Relaxed structures from a DFT study of interstitial Ti in GeSe2 (I-42d)

They can include metastable forms and reference structures, such as a clean host or a free molecule. Learned potentials proposed many of the starting structures, and made any amorphous part.

A periodic cell (Ge32Se64Ti, charge -2), relaxed in r2SCAN+rVV10:
97
Lattice="0 -11.5864 -9.6418 -11.5864 0 -9.6418 11.5864 0 -9.6418" pbc="T T T"
Se -1.411 -9.953 -25.35
Se 1.493 -10.1 -22.869
Se -1.445 -7.122 -22.879
Se -4.262 -9.97 -22.807
Ge 2.908 -11.576 -21.69
Ge -2.716 -11.446 -21.737
Ge -8.687 -11.495 -21.615
Ge -2.887 -5.721 -21.63
Se 1.489 -7.165 -20.649
Se 4.39 -10.132 -20.513
Se -7.17 -10.112 -20.439
Se -1.43 -10.002 -20.354
Se -4.36 -7.142 -20.398
Se -1.472 -4.316 -20.369
Ge 0.201 -5.733 -19.373
Ge 0.049 -11.492 -19.272
Ge 5.816 -11.542 -19.243
Ge 11.494 -11.533 -19.245
Se -10.249 -9.976 -18.194
Se -1.218 -7.19 -18.167
Se 1.508 -4.18 -18.156
Se 1.568 -10.115 -18.082
Se 4.319 -7.242 -18.053
Se -4.362 -10.085 -18.039
Se 7.243 -10.135 -17.988
Se -1.466 -1.388 -17.976
Se -7.185 -7.054 -17.848
Se -4.461 -4.532 -17.627
Ge 0.141 -8.655 -16.884
Ge 5.792 -8.63 -16.844
Ge -0.028 -2.921 -16.832
Ge -5.907 -8.956 -16.595
Ge -5.774 -2.75 -16.631
Se -7.63 -10.509 -16.113
Se -3.399 -7.351 -16.067
Se 1.479 -1.409 -15.751
Se 7.248 -7.161 -15.683
Ti -5.636 -6.525 -15.681
Se 4.348 -4.296 -15.695
Se -7.459 -4.209 -15.7
Se -1.138 -10.228 -15.639
Se 4.402 -10.056 -15.552
Se -10.041 -7.258 -15.588
Se 1.49 -7.17 -15.622
Se -1.432 -4.263 -15.553
Se -4.284 -1.454 -15.444
Ge -8.56 -8.923 -14.625
Ge 8.708 -8.569 -14.454
Ge 2.922 -2.812 -14.516
Ge -2.621 -8.841 -14.436
Ge 2.933 -8.596 -14.399
Ge -2.83 -2.918 -13.962
Se -6.711 -7.552 -13.773
Se -4.748 -5.009 -13.683
Se -1.24 -0.98 -13.485
Se -4.31 -10.152 -13.393
Se 1.491 -4.255 -13.286
Se 1.489 -10.025 -13.176
Se 4.381 -7.149 -13.194
Se 7.255 -4.308 -13.246
Se -7.313 -1.358 -13.247
Se 4.365 -1.423 -13.248
Se -1.398 -7.393 -13.036
Se -10.345 -4.004 -13.004
Ge -8.679 -5.807 -12.494
Ge -3.145 -6.005 -12.236
Ge 8.639 -0.027 -12.091
Ge 2.941 -5.654 -12.045
Se -1.706 -4.339 -11.206
Se -4.226 -1.368 -10.997
Se -1.552 -10.155 -10.866
Se -7.345 -4.401 -10.88
Se 4.417 -4.202 -10.86
Se 1.468 -7.059 -10.837
Se 1.499 -1.394 -10.775
Se 7.192 -1.438 -10.849
Se -10.168 -1.336 -10.784
Se -4.385 -7.338 -10.72
Ge -0.194 -5.652 -9.839
Ge -5.897 -5.792 -9.728
Ge -5.67 -0.001 -9.682
Ge 5.754 -5.693 -9.578
Se 1.289 -4.278 -8.584
Se -7.143 -1.53 -8.622
Se -1.507 -7.126 -8.521
Se -4.373 -4.434 -8.481
Se -1.446 -1.369 -8.503
Se 4.413 -1.458 -8.416
Ge 0 -8.483 -7.275
Ge -5.76 -2.937 -7.315
Ge -0.039 -2.813 -7.277
Se -1.468 -4.294 -6.103
Se -4.363 -1.468 -6.077
Se 1.468 -1.383 -6.129
Ge -2.908 -2.89 -4.86
Ge 2.695 -2.79 -4.667
Se -1.476 -1.44 -3.648

A periodic cell (Ge32Se64Ti, charge -4), relaxed in r2SCAN+rVV10:
97
Lattice="0 -11.5864 -9.6418 -11.5864 0 -9.6418 11.5864 0 -9.6418" pbc="T T T"
Ge 0.295 -11.413 -28.28
Se -1.19 -10.116 -25.556
Se -4.228 -10.126 -23.274
Se -1.29 -7.363 -22.792
Se 1.566 -10.017 -22.73
Ge -2.804 -5.866 -21.729
Ge 2.999 -11.522 -21.602
Ge 2.924 -5.79 -21.634
Se -1.452 -10.243 -20.707
Se -7.223 -10.166 -20.606
Se -4.34 -7.286 -20.588
Se 1.466 -7.214 -20.451
Se -1.428 -4.421 -20.459
Se 4.364 -10.109 -20.275
Ge -5.702 -11.514 -19.382
Ge 0.053 -5.774 -19.162
Ge 5.888 -11.547 -19.148
Ge 5.733 -5.91 -19.058
Se -9.706 -9.628 -18.309
Se -4.392 -4.331 -18.253
Se -1.469 -7.348 -18.226
Se -7.255 -7.243 -18.186
Ti 9.317 -11.349 -18.13
Se 1.32 -10.206 -18.117
Se -4.345 -10.061 -18.125
Se -1.661 -2.101 -17.907
Se 4.394 -7.301 -17.758
Se 1.351 -4.433 -17.792
Se 7.074 -10.132 -17.68
Ge -11.259 -8.505 -16.973
Ge -0.138 -8.772 -16.888
Ge -5.857 -3.017 -16.915
Ge -5.816 -8.639 -16.834
Ge -0.067 -3.048 -16.239
Ge 5.72 -8.546 -16.045
Se -4.254 -7.06 -15.857
Se 7.828 -6.974 -15.93
Se 3.801 -10.475 -15.771
Se 1.843 -1.039 -15.832
Se -7.351 -10.173 -15.747
Se -1.627 -10.133 -15.663
Se -7.328 -4.414 -15.677
Se 4.423 -4.152 -15.674
Se 1.254 -7.394 -15.578
Se -1.905 -4.848 -15.643
Se -10.07 -7.143 -15.46
Se -4.536 -1.683 -15.49
Ge 8.895 -8.566 -14.656
Ge 3.034 -2.556 -14.579
Ge 2.65 -8.983 -14.47
Ge -3.101 -8.625 -14.508
Ge -8.582 -8.675 -14.407
Ge -3.05 -3.253 -14.434
Se 1.535 -4.164 -13.57
Se -4.567 -10.119 -13.485
Se 4.25 -7.404 -13.525
Se -1.497 -1.628 -13.517
Se 7.363 -4.379 -13.263
Se -7.16 -7.212 -13.189
Se -10.121 -4.306 -13.179
Se -1.589 -7.489 -13.058
Se -7.343 -1.511 -13.095
Se 4.489 -1.37 -13.09
Se 1.247 -10.19 -12.963
Se -4.466 -4.429 -12.931
Ge 2.937 -5.725 -12.417
Ge -2.864 -0.052 -12.358
Ge -2.587 -11.138 -12.277
Ge -2.954 -5.93 -11.897
Ge -8.83 -0.083 -11.896
Se 1.486 -7.11 -11.158
Se 4.409 -4.396 -11.116
Se -4.329 -1.375 -11.037
Se -1.444 -4.373 -10.916
Se 1.482 -1.424 -10.908
Se -7.233 -4.432 -10.7
Se -4.319 -7.332 -10.548
Se -10.202 -1.384 -10.485
Se 7.796 -0.975 -10.517
Se -1.372 -9.939 -10.193
Ge 5.766 -5.832 -9.785
Ge 0.189 -5.674 -9.8
Ge -0.064 -0.058 -9.736
Se 1.583 -4.22 -8.574
Se 4.386 -1.54 -8.555
Se -4.325 -4.328 -8.502
Se -1.426 -1.53 -8.497
Se -7.095 -1.388 -8.51
Se -1.174 -7.022 -8.433
Ge -5.658 -2.822 -7.267
Ge 0.066 -2.934 -7.234
Se -1.459 -4.478 -6.229
Se 1.565 -1.414 -6.128
Se -4.189 -1.474 -6.012
Ge -2.736 -2.988 -4.854
Ge 2.886 -2.887 -4.813
Se -1.375 -1.588 -3.647

A periodic cell (Ge32Se64Ti, charge -3, atomic moments summing to 0.8 μB), relaxed in r2SCAN+rVV10:
97
Lattice="0 -11.5864 -9.6418 -11.5864 0 -9.6418 11.5864 0 -9.6418" pbc="T T T"
Se -1.404 -9.96 -25.336
Se 1.513 -10.146 -22.864
Se -1.45 -7.133 -22.881
Se -4.264 -9.999 -22.807
Ge -2.704 -11.478 -21.759
Ge -8.684 -11.497 -21.589
Ge -2.883 -5.74 -21.61
Se 1.551 -7.145 -20.776
Se 4.424 -10.193 -20.46
Se -7.158 -10.129 -20.403
Se -1.419 -10.024 -20.383
Se -4.351 -7.177 -20.396
Se -1.459 -4.347 -20.35
Ge 0.266 -5.776 -19.432
Ge 5.684 -5.814 -19.374
Ge 0.063 -11.497 -19.286
Ge 11.483 -11.538 -19.205
Ge -5.832 -5.767 -19.173
Se -10.263 -9.955 -18.195
Se -1.175 -7.178 -18.177
Se 1.535 -4.201 -18.187
Se 1.573 -10.094 -18.114
Se -4.327 -10.149 -18.029
Se 4.313 -7.268 -18.05
Se 7.232 -10.185 -17.938
Se -1.458 -1.409 -17.931
Se -7.163 -7.166 -17.838
Se -4.457 -4.565 -17.626
Ge 0.135 -8.674 -16.88
Ge 5.777 -8.657 -16.83
Ge -0.01 -2.974 -16.831
Ge -5.802 -2.858 -16.569
Ge -5.865 -9.035 -16.532
Se -7.665 -10.571 -16.161
Se -3.404 -7.337 -16.063
Se 1.496 -1.443 -15.759
Se 7.241 -7.188 -15.678
Se 4.371 -4.312 -15.682
Se -1.117 -10.258 -15.625
Se -10.035 -7.276 -15.567
Se 1.476 -7.185 -15.605
Ti -5.673 -6.542 -15.609
Se -7.462 -4.332 -15.611
Se 4.389 -10.072 -15.523
Se -1.412 -4.314 -15.55
Se -4.299 -1.544 -15.399
Ge -8.562 -8.99 -14.652
Ge -2.65 -8.865 -14.461
Ge 2.947 -2.823 -14.508
Ge 2.92 -8.602 -14.378
Ge 8.703 -8.588 -14.443
Ge -2.805 -2.975 -13.925
Se -6.768 -7.808 -13.672
Se -4.773 -5.053 -13.629
Se -1.24 -0.996 -13.526
Se -4.323 -10.18 -13.351
Se 1.512 -4.259 -13.271
Se -7.322 -1.333 -13.252
Se 4.382 -7.167 -13.175
Se 7.259 -4.33 -13.234
Se 4.395 -1.448 -13.23
Se 1.484 -10.022 -13.135
Se -1.412 -7.452 -13.022
Se -10.376 -3.901 -12.958
Ge -8.639 -5.721 -12.63
Ge -3.149 -6.051 -12.231
Ge 8.615 -0.062 -12.06
Ge 2.949 -5.666 -12.022
Ge 2.938 -0.01 -12.035
Se -1.704 -4.354 -11.243
Se -4.223 -1.399 -11.028
Se -7.325 -4.408 -10.878
Se -1.573 -10.186 -10.837
Se 1.46 -7.062 -10.826
Se 4.432 -4.249 -10.814
Se 7.207 -1.502 -10.79
Se 1.508 -1.412 -10.777
Se -4.377 -7.369 -10.688
Se -10.168 -1.326 -10.741
Ge -0.205 -5.65 -9.839
Ge -5.64 -0.031 -9.682
Ge 5.816 -0.038 -9.539
Se 1.282 -4.278 -8.581
Se -7.113 -1.571 -8.634
Se -1.509 -7.121 -8.503
Se -4.361 -4.481 -8.465
Se -1.443 -1.375 -8.531
Se 4.401 -1.509 -8.334
Ge -0.005 -8.475 -7.256
Ge -5.734 -2.963 -7.315
Ge -0.042 -2.803 -7.281
Se 1.457 -1.357 -6.155
Se -1.458 -4.295 -6.101
Se -4.345 -1.493 -6.07
Ge -2.897 -2.909 -4.838
Ge 2.672 -2.768 -4.674
Se -1.48 -1.455 -3.619

A periodic cell (Ge32Se64Ti, charge -1, atomic moments summing to 0.8 μB), relaxed in r2SCAN+rVV10:
97
Lattice="0 -11.5864 -9.6418 -11.5864 0 -9.6418 11.5864 0 -9.6418" pbc="T T T"
Se -1.331 -10.053 -25.307
Ge -2.782 -8.659 -24.008
Ge 2.937 -8.63 -24.004
Se -4.268 -10.204 -22.97
Se 1.463 -10.083 -22.83
Se -1.534 -7.148 -22.667
Ge 2.877 -11.559 -21.661
Ge -3.049 -5.942 -21.215
Se -0.558 -4.327 -20.89
Se -4.788 -7.514 -20.693
Se -7.204 -10.128 -20.561
Se -1.443 -10.181 -20.461
Se 4.338 -10.124 -20.435
Se 1.746 -7.287 -20.43
Ge -5.801 -11.531 -19.275
Ge 0.241 -5.849 -19.301
Ge 5.788 -11.506 -19.183
Ge 0.116 -0.02 -18.804
Se -4.199 -4.47 -18.373
Se -1.876 -2.011 -18.394
Se -9.905 -9.687 -18.202
Se -1.428 -7.192 -18.246
Se 1.409 -10.105 -18.088
Se -4.38 -10.126 -18.004
Se 7.281 -10.116 -17.987
Se -7.376 -7.279 -17.982
Se 4.431 -7.202 -17.994
Se 1.474 -4.454 -17.848
Ge -0.253 -3.078 -17.006
Ge -5.578 -2.938 -17.008
Ge -0.069 -8.658 -16.936
Ge -5.843 -8.678 -16.83
Ge -11.412 -8.584 -16.825
Ge 5.856 -8.637 -16.771
Se 1.176 -1.44 -15.932
Se -7.05 -4.356 -15.815
Se -1.516 -10.065 -15.698
Se 1.39 -7.263 -15.709
Se -4.352 -7.191 -15.713
Se -4.28 -1.498 -15.657
Se 4.361 -10.094 -15.648
Se 7.314 -7.225 -15.553
Se 4.339 -4.2 -15.62
Se -7.199 -10.103 -15.524
Se -1.496 -4.476 -15.537
Se -10.159 -7.146 -15.407
Ge -8.423 -2.863 -14.557
Ge 2.701 -2.78 -14.612
Ge 2.819 -8.709 -14.482
Ge -2.905 -8.593 -14.461
Ge -2.888 -2.957 -14.408
Ge 8.661 -2.87 -14.342
Se 4.227 -7.163 -13.376
Se -9.829 -4.336 -13.378
Se 1.351 -4.267 -13.353
Se 4.197 -1.418 -13.352
Se -4.254 -10.116 -13.257
Se -7.121 -1.337 -13.319
Se 1.445 -10.157 -13.224
Se -7.099 -7.268 -13.2
Se -1.455 -7.218 -13.199
Se -1.445 -1.493 -13.218
Se -4.346 -4.332 -13.143
Se 7.273 -4.195 -12.965
Ge 2.814 -5.699 -12.147
Ge -8.498 -5.776 -12.021
Ge -2.877 -5.769 -11.967
Ge -8.691 -0.05 -12.026
Ge -2.884 -0.035 -12.03
Ge -2.76 -11.39 -11.915
Se 7.107 -1.266 -11.038
Se 1.435 -7.158 -10.896
Se 4.28 -4.375 -10.84
Se -1.43 -4.311 -10.791
Se -4.334 -1.425 -10.776
Se 1.48 -1.444 -10.794
Se -4.292 -7.194 -10.717
Se -7.176 -4.284 -10.749
Ti 8.786 -3.406 -10.73
Se -10.086 -1.393 -10.746
Se -1.315 -10.123 -10.649
Ge 5.652 -5.972 -9.701
Ge 0.022 -5.756 -9.595
Ge 0 -0.029 -9.604
Ge -5.734 -5.723 -9.54
Se 1.461 -4.302 -8.388
Se 4.447 -1.516 -8.444
Se -7.219 -1.396 -8.404
Se -1.369 -7.132 -8.287
Se -4.309 -4.284 -8.309
Se -1.42 -1.442 -8.338
Ge -5.76 -2.791 -7.165
Ge 0.024 -2.898 -7.132
Se 1.538 -1.479 -5.99
Se -4.27 -1.367 -5.966
Se -1.423 -4.306 -5.862
Se -1.489 -1.619 -3.237

A periodic cell (Ge32Se64Ti, charge +1, atomic moments summing to 2.2 μB), relaxed in r2SCAN+rVV10:
97
Lattice="0 -11.5864 -9.6418 -11.5864 0 -9.6418 11.5864 0 -9.6418" pbc="T T T"
Se -1.443 -10.213 -25.504
Ge -2.882 -8.838 -24.219
Se -1.387 -7.405 -23.093
Se -4.333 -10.205 -22.95
Se 1.413 -10.107 -23.004
Ge -2.796 -6.064 -21.761
Ge 2.808 -11.537 -21.731
Se -1.084 -4.658 -20.797
Se -7.206 -10.172 -20.517
Se -1.453 -10.164 -20.508
Se 4.174 -10.024 -20.501
Se -4.312 -7.384 -20.519
Se 1.622 -7.357 -20.506
Ge 5.61 -11.417 -19.249
Ge 0.195 -5.97 -19.237
Se -4.196 -4.249 -18.342
Se -1.574 -1.55 -18.343
Se -10.161 -10.184 -18.151
Se -7.181 -7.196 -18.15
Se -4.329 -10.166 -18.08
Se 1.431 -10.173 -18.076
Se 7.173 -10.078 -18.105
Se -1.376 -7.286 -18.076
Se 4.357 -7.179 -18.075
Se 1.49 -4.35 -18.105
Ge -0.076 -2.965 -16.987
Ge -5.774 -8.676 -16.938
Ge 5.778 -8.611 -16.854
Ge 0.017 -8.755 -16.832
Ge 5.822 -2.87 -16.825
Se -10.118 -7.26 -15.758
Se -4.338 -7.149 -15.825
Se -7.133 -4.317 -15.8
Se 1.352 -1.476 -15.792
Se -7.229 -10.11 -15.738
Se 4.362 -10.102 -15.686
Se 1.438 -7.274 -15.657
Se 7.308 -7.258 -15.66
Se -1.498 -4.368 -15.719
Se -4.292 -1.411 -15.738
Se -1.502 -10.104 -15.62
Se 4.376 -4.299 -15.615
Ge -8.677 -8.681 -14.526
Ge 2.906 -8.695 -14.462
Ge -2.897 -8.523 -14.54
Ge -8.589 -2.912 -14.539
Ge -2.896 -2.884 -14.507
Ge 2.812 -2.874 -14.528
Ge 8.703 -2.888 -14.371
Se -4.386 -9.944 -13.393
Se 1.484 -10.15 -13.258
Se -7.195 -7.251 -13.349
Se 4.333 -7.228 -13.277
Se -1.453 -7.149 -13.274
Se -10.011 -4.393 -13.348
Se -4.35 -4.298 -13.282
Se 1.414 -4.344 -13.303
Se -1.44 -1.457 -13.301
Se -7.181 -1.445 -13.319
Se 4.226 -1.391 -13.333
Se 7.398 -4.223 -12.832
Ge -2.972 -11.316 -12.099
Ge -8.604 -5.829 -12.084
Ge 2.881 -5.772 -12.102
Ge -2.905 -5.72 -12.056
Ge -8.639 -0.025 -12.1
Ge -2.882 -0.033 -12.075
Se 6.906 -1.146 -11.151
Se -1.446 -10.01 -10.856
Se -4.338 -7.176 -10.853
Se 1.439 -7.192 -10.866
Se 4.363 -4.356 -10.911
Se -7.223 -4.337 -10.865
Se -10.117 -1.45 -10.913
Se -4.321 -1.465 -10.855
Se 1.411 -1.43 -10.877
Se -1.457 -4.291 -10.843
Ti 8.706 -2.903 -10.627
Ge -0.022 -11.578 -9.769
Ge 5.859 -5.818 -9.776
Ge -0.002 -5.742 -9.664
Ge -5.763 -0.02 -9.654
Ge -5.769 -5.739 -9.626
Ge -0.029 -0.018 -9.634
Se -1.428 -7.194 -8.452
Se 4.316 -1.458 -8.486
Se -4.328 -4.317 -8.392
Se 1.425 -4.309 -8.426
Se -7.199 -1.449 -8.42
Se -1.465 -1.43 -8.379
Ge 5.883 -2.832 -7.356
Ge 0.014 -8.694 -7.317
Ge -0.014 -2.884 -7.195
Se 1.439 -1.472 -5.974
Se -1.444 -4.332 -5.942
Se -4.337 -1.434 -5.914
Se -1.577 -1.564 -3.185

A periodic cell (Ge32Se64Ti, charge +3, atomic moments summing to 0.9 μB), relaxed in r2SCAN+rVV10:
97
Lattice="0 -11.5864 -9.6418 -11.5864 0 -9.6418 11.5864 0 -9.6418" pbc="T T T"
Se -1.446 -10.099 -25.238
Ge -2.901 -8.674 -24.037
Se 1.484 -10.157 -22.963
Se -4.318 -10.116 -22.804
Se -1.45 -7.244 -22.758
Ge -2.901 -5.797 -21.604
Se -1.361 -10.274 -20.57
Se 1.562 -7.278 -20.616
Se -7.218 -10.171 -20.459
Se 4.311 -10.106 -20.54
Se -4.2 -7.103 -20.012
Se -1.6 -4.494 -20.011
Ge 5.76 -11.491 -19.286
Ge 0.258 -5.857 -19.307
Ge 5.838 -5.816 -19.256
Se -1.116 -7.575 -18.285
Se -4.681 -4.029 -18.285
Se 1.551 -10.261 -18.109
Se -4.33 -10.164 -18.135
Se 4.385 -7.263 -18.066
Se -1.456 -1.437 -18.121
Se -10.168 -10.133 -18.046
Se 7.245 -10.133 -18.047
Se -7.349 -7.205 -17.996
Se 1.556 -4.403 -18.011
Ti -2.897 -5.802 -17.828
Ge -5.787 -8.7 -16.995
Ge 0.001 -2.912 -16.994
Ge 11.562 -8.675 -16.856
Ge 5.821 -2.931 -16.865
Ge 5.826 -8.676 -16.824
Ge 0.199 -8.95 -16.722
Se -4.176 -7.193 -15.919
Se -1.617 -4.415 -15.923
Se -1.473 -10.219 -15.669
Se -7.147 -10.096 -15.682
Se -10.153 -7.242 -15.654
Se 4.362 -4.366 -15.666
Se 1.361 -1.521 -15.675
Se -4.319 -1.385 -15.664
Se 4.394 -10.142 -15.631
Se 1.484 -7.335 -15.616
Se 7.242 -7.227 -15.59
Se -7.279 -4.267 -15.617
Ge -8.671 -8.686 -14.505
Ge -2.762 -8.638 -14.48
Ge -3.025 -2.965 -14.479
Ge 2.885 -2.932 -14.5
Ge 2.982 -8.734 -14.384
Ge 8.69 -2.924 -14.398
Se -7.167 -7.253 -13.355
Se -1.483 -1.571 -13.352
Se -4.303 -10.031 -13.347
Se -1.385 -7.15 -13.294
Se -4.407 -4.447 -13.291
Se 1.376 -4.354 -13.345
Se 4.32 -1.465 -13.317
Se 1.485 -10.124 -13.202
Se 4.335 -7.181 -13.221
Se -10.127 -4.42 -13.226
Se -7.278 -1.474 -13.206
Se 7.237 -4.348 -13.114
Ge -2.901 -11.514 -12.08
Ge -8.553 -5.787 -12.107
Ge 2.758 -5.819 -12.101
Ge -2.884 -0.087 -12.085
Ge 2.903 -0.017 -12.086
Ge -2.896 -5.801 -12.035
Ge -8.69 -0.007 -12.001
Se 4.221 -4.324 -10.959
Se -4.324 -1.506 -10.858
Se 1.485 -1.504 -10.9
Se 7.163 -1.328 -10.922
Se -1.468 -10.094 -10.846
Se -4.326 -7.26 -10.846
Se 1.395 -7.245 -10.812
Se -7.193 -4.36 -10.815
Se -1.468 -4.345 -10.84
Se -10.164 -1.431 -10.821
Ge -0.011 -11.54 -9.658
Ge 5.527 -5.748 -9.656
Ge -5.779 -0.064 -9.664
Ge -0.048 -5.791 -9.606
Ge 0.041 -0.11 -9.649
Se 4.249 -1.334 -8.456
Se -1.484 -7.23 -8.395
Se -4.309 -4.371 -8.411
Se 1.404 -4.34 -8.419
Se -7.209 -1.471 -8.41
Se -1.448 -1.462 -8.407
Ge -0.036 -2.925 -7.182
Ge 5.599 -2.656 -7.078
Se -1.461 -4.373 -5.956
Se -4.349 -1.502 -5.965
Se 1.398 -1.458 -5.989
Ge 2.814 -2.867 -4.743
Se -1.473 -1.483 -3.528

A periodic cell (Ge16Se32Ti, atomic moments summing to 1.6 μB), relaxed in r2SCAN+rVV10 with forces of up to 0.14 eV/Å left:
49
Lattice="-11.5864 0 0 0 -11.5864 0 -5.7932 -5.7932 9.6418" pbc="T T T"
Ge -11.403 -11.457 0.066
Se -4.519 -10.075 1.031
Se -10.151 -4.351 0.992
Se -7.289 -7.213 1.052
Se -4.379 -4.358 1.137
Se -7.3 -1.483 1.171
Se -1.279 -7.4 1.325
Se -10.014 -10.274 1.535
Se -1.237 -1.214 1.49
Ge -5.879 -8.618 2.339
Ge -11.533 -3.028 2.354
Ge -5.83 -2.935 2.368
Ge -11.429 -8.589 2.897
Se -2.313 -10.264 3.318
Se -4.342 -13.007 3.446
Se -9.932 -13.244 3.488
Se -9.747 -6.926 3.496
Se -4.516 -7.166 3.611
Se -13.025 -4.392 3.563
Se -7.24 -4.436 3.588
Se -7.224 -10.041 3.658
Ti -11.554 -11.169 3.758
Ge -2.87 -2.835 4.663
Ge -3.162 -8.717 4.802
Ge -8.622 -8.488 4.814
Ge -8.579 -3.026 4.92
Se -12.991 -12.888 5.824
Se -10.21 -10.073 5.848
Se -7.223 -12.966 5.939
Se -13.118 -7.324 5.866
Se -4.308 -4.287 5.875
Se -10.044 -4.354 6.192
Se -4.498 -10.047 6.266
Se -7.183 -7.309 6.276
Ge -8.753 -11.586 7.131
Ge -14.515 -5.818 7.068
Ge -14.508 -11.545 7.163
Ge -8.603 -5.793 7.409
Se -13.105 -15.973 8.282
Se -10.18 -13.054 8.305
Se -13.01 -10.138 8.344
Se -15.876 -13.094 8.355
Se -15.954 -7.195 8.355
Se -7.285 -10.245 8.461
Se -10.124 -7.235 8.512
Se -7.206 -15.873 8.607
Ge -11.582 -11.599 9.544
Ge -5.809 -11.741 9.611
Ge -11.709 -5.81 9.565

A periodic cell (Ge32Se64Ti, atomic moments summing to 1.6 μB), relaxed in r2SCAN+rVV10:
97
Lattice="0 -11.5864 -9.6418 -11.5864 0 -9.6418 11.5864 0 -9.6418" pbc="T T T"
Ge 0.126 -8.592 -25.985
Se -2.358 -10.254 -25.552
Ti -0.002 -11.129 -25.156
Se 1.314 -10.053 -23.123
Se -1.514 -7.325 -23.005
Se -4.516 -10.04 -22.583
Ge 2.721 -11.571 -21.788
Ge -2.918 -11.508 -21.684
Ge -2.855 -5.825 -21.726
Ge 8.72 -11.549 -21.591
Se 4.183 -10.152 -20.576
Se -1.436 -10.12 -20.462
Se 1.476 -7.259 -20.516
Se -4.303 -7.223 -20.487
Se -1.396 -4.4 -20.516
Se -7.32 -10.197 -20.359
Ge -0.005 -5.879 -19.302
Ge -5.74 -5.776 -19.29
Ge -11.486 -11.52 -19.183
Ge 5.805 -5.772 -19.222
Se 7.035 -10.074 -18.236
Se 1.425 -10.158 -18.053
Se -4.303 -10.136 -18.063
Se -7.153 -7.25 -18.103
Se 4.275 -7.189 -18.1
Se 1.434 -4.409 -18.122
Se -4.342 -4.298 -18.086
Se -1.448 -7.259 -18.039
Se -1.333 -1.253 -17.764
Se -10.102 -10.29 -17.728
Ge -5.727 -8.673 -16.854
Ge 5.664 -8.673 -16.879
Ge 0.007 -3.017 -16.873
Ge -0.011 -8.719 -16.835
Ge 5.817 -2.91 -16.8
Se -9.738 -6.975 -15.799
Se 1.636 -1.642 -15.796
Se 4.277 -10.167 -15.677
Se -7.251 -4.348 -15.662
Se -4.366 -1.4 -15.716
Se -7.155 -10.067 -15.588
Se -1.457 -10.129 -15.598
Se 1.434 -7.29 -15.621
Se -4.307 -7.222 -15.628
Se 6.972 -7.219 -15.555
Se -1.461 -4.36 -15.612
Se 4.393 -4.401 -15.601
Ge -8.592 -8.519 -14.481
Ge -2.883 -2.809 -14.503
Ge -2.883 -8.663 -14.398
Ge 2.87 -8.742 -14.41
Ge 8.414 -8.708 -14.393
Ge -8.667 -2.902 -14.425
Ge 8.704 -2.856 -14.395
Ge 2.951 -3.035 -14.328
Se -1.403 -1.276 -13.376
Se 4.27 -1.401 -13.251
Se 1.444 -10.166 -13.167
Se -4.305 -10.107 -13.17
Se 4.284 -7.275 -13.197
Se -1.445 -7.209 -13.201
Se -10.096 -4.305 -13.164
Se 7.281 -4.346 -13.224
Se -4.267 -4.238 -13.205
Se -7.235 -1.441 -13.222
Se -7.156 -7.26 -13.08
Se 1.43 -4.394 -13.14
Ge -8.64 -5.767 -12.002
Ge -2.871 -5.748 -11.992
Ge -8.706 -0.056 -11.984
Ge 2.839 -5.893 -11.929
Se 1.346 -1.447 -10.892
Se -4.309 -7.192 -10.787
Se 4.307 -4.399 -10.819
Se -7.228 -4.319 -10.77
Se -10.196 -1.483 -10.811
Se -4.266 -1.44 -10.808
Se 7.209 -1.402 -10.824
Se -1.446 -10.115 -10.688
Se 1.41 -7.305 -10.681
Se -1.406 -4.4 -10.721
Ge 5.628 -0.011 -9.716
Ge -5.743 -0.013 -9.6
Ge -0.034 -0.003 -9.611
Ge -0.033 -5.875 -9.44
Se 4.27 -1.494 -8.463
Se -4.327 -4.353 -8.359
Se 1.432 -4.302 -8.416
Se -7.181 -1.448 -8.378
Se -1.451 -1.433 -8.365
Se -1.362 -7.358 -8.166
Ge 0.01 -2.875 -7.172
Ge 5.766 -2.889 -7.232
Se -1.445 -4.3 -5.963
Se 1.461 -1.449 -5.963
Se -4.364 -1.442 -5.943
Se -1.447 -1.433 -3.515

A periodic cell (Ge16Se32Ti, atomic moments summing to 1.6 μB), relaxed in r2SCAN+rVV10 with forces of up to 0.17 eV/Å left:
49
Lattice="-11.5864 0 0 0 -11.5864 0 -5.7932 -5.7932 9.6418" pbc="T T T"
Ge -11.369 -5.685 0.103
Se -7.335 -1.653 0.93
Se -10.145 -10.281 1.03
Se -1.223 -7.308 1.127
Se -4.506 -4.374 1.127
Se -4.503 -10.209 1.223
Se -7.316 -7.279 1.222
Se -1.112 -1.544 1.277
Ti -10.109 -1.656 1.476
Se -9.972 -4.386 1.566
Ge -11.503 -8.811 2.398
Ge -5.889 -2.928 2.378
Ge -5.841 -8.667 2.459
Se -13.476 -4.6 3.305
Ge -11.405 -3.306 3.38
Se -4.406 -13.072 3.507
Se -13.037 -10.199 3.548
Se -4.282 -7.209 3.502
Se -7.286 -10.187 3.587
Se -10.119 -7.392 3.667
Se -9.57 -12.474 3.784
Se -7.261 -4.242 3.751
Ge -2.893 -8.705 4.716
Ge -3.024 -3.061 4.662
Ge -8.548 -14.207 4.947
Ge -8.659 -8.778 4.915
Se -13.053 -13.192 5.767
Se -10.218 -4.196 5.755
Se -4.319 -10.209 5.871
Se -13.08 -7.289 6.021
Se -7.285 -7.195 6.007
Se -4.443 -4.351 6.068
Se -10.063 -10.079 6.3
Se -7.096 -13.02 6.395
Ge -14.448 -11.697 7.022
Ge -8.859 -5.754 7.1
Ge -14.542 -5.824 7.162
Ge -8.592 -11.536 7.465
Se -13.049 -10.245 8.243
Se -7.431 -15.824 8.277
Se -16.129 -7.203 8.343
Se -13.125 -15.93 8.358
Se -15.85 -12.988 8.403
Se -10.227 -7.211 8.392
Se -10.092 -13.043 8.545
Se -7.192 -10.071 8.702
Ge -6.079 -17.282 9.502
Ge -11.703 -11.658 9.595
Ge -11.701 -5.773 9.561
